Computed values

Q: What does PBE give for Pb2HfSnO6 (P4/mmm) (on the lattice of Pb2TiSnO6)?
A: The theoretical energy band gap is 2.4 eV.

Task: estimate the GW (G0W0 from PBE) result for MgLa2O4 (I4/mmm).
Answer: theoretical energy band gap 4.0 eV

Q: What does WC give for Sc3InN4 (R-3m) (+0.75% uniaxial strain along [1-100])?
A: The theoretical energy band gap is 0.6 eV.

Q: What does GLLB-SC give for GeSi3O8 (P-4) (+3% uniaxial strain along [100])?
A: The theoretical energy band gap is 8.8 eV.

Q: What does optB88-vdW give for LaYAl2O6 (P4/mmm) (P = 4.5 GPa)?
A: The theoretical energy band gap is 3.2 eV.

Q: What does PBE+D3(BJ) give for Mo3SnS8 (Imm2)?
A: The theoretical energy band gap is 0.0 eV.

Q: What does PBEsol give for alpha-PbO2-type SnO2 (remark: doubtful)?
A: The theoretical energy band gap is 1.3 eV.
In the lab, SnO2 (Pbcn) shows a band gap of 3.74 eV (film, optical transmission).

Task: estimate the LDA result for WSSe (R3m).
Answer: theoretical energy band gap 0.9 eV
Measurements on WSSe (R3m) find an optical gap of 1.84 eV (film, 1 layer, photoluminescence band centre).

Task: estimate the PBE result for LiPd3 (Pm-3m) (using the LiAu3 cell parameters).
Answer: theoretical energy band gap 0.0 eV

Q: What does r²SCAN give for Pb2ZrTiO6 (Pmm2) (+1% biaxial strain parallel to (001), zero out-of-plane strain)?
A: The theoretical energy band gap is 2.7 eV.

Q: What does HSE06@PBE give for Ge3Si3N8 (Pm) (+1.2% equibiaxial strain in (100))?
A: The theoretical energy band gap is 4.2 eV.

Task: estimate the r2SCAN+rVV10 result for tetradymite-type Sb2SeTe2 (R-3m).
Answer: theoretical energy band gap 0.2 eV
As measured, it has a band gap of 0.34 eV (296 K, optical transmission).

Task: estimate the PBEsol result for MgIn2GeO6 (P-6m2) (P = 6 GPa).
Answer: theoretical energy band gap 0.3 eV

Task: estimate the PBE result for SnNbO3 (Pm-3m).
Answer: theoretical energy band gap 0.0 eV

Q: What does PBE give for Cu2GaAlO4 (P-3m1)?
A: The theoretical energy band gap is 1.4 eV.
When CuAl0.5Ga0.5O2 (alloy, R-3m) is measured, the band gap is 2.84 eV (optical absorption).

Q: What does PBEsol give for ScInN2 (C2/m) (strained +3.38% in shear between [100] and [010])?
A: The theoretical energy band gap is 1.2 eV.

Q: What does GLLB-SC give for GeSiO4 (C2) (+3% biaxial strain parallel to (010), zero out-of-plane strain)?
A: The theoretical energy band gap is 6.3 eV.

Task: estimate the vdW-DF-C09 result for Ga3AlN4 (Pm) (+2.4% uniaxial strain along [010]).
Answer: theoretical energy band gap 2.3 eV
When Al0.25Ga0.75N (alloy) is measured, the optical gap is 4.2 eV (film, nanostructure, 10 K, approximate absorption edge, waveguide layer in GaN quantum dot heterostructure, photoluminescence excitation).

Q: What does LDA give for Mg2CdZnS4 (I-42m) (-1.2% equibiaxial strain in (001))?
A: The theoretical energy band gap is 2.1 eV.

Task: estimate the HSE06 result for K2TaNbO6 (P4/mmm).
Answer: theoretical energy band gap 2.9 eV
Experimentally, KTa0.5Nb0.5O3 (alloy) has a band gap of 3.6 eV.

Q: What does r²SCAN give for SnTeO5 (Amm2)?
A: The theoretical energy band gap is 0.0 eV.

Task: estimate the HSEsol result for GeSi2C3 (P63mc) (-2.4% biaxial strain parallel to (11-20), zero out-of-plane strain).
Answer: theoretical energy band gap 2.5 eV

Q: What does LDA give for TiWO5 (I4mm)?
A: The theoretical energy band gap is 0.5 eV.

Q: What does PBE give for GeSc2Se2Te2 (I-4m2) (+0.8% biaxial strain in the (001) plane)?
A: The theoretical energy band gap is 0.2 eV.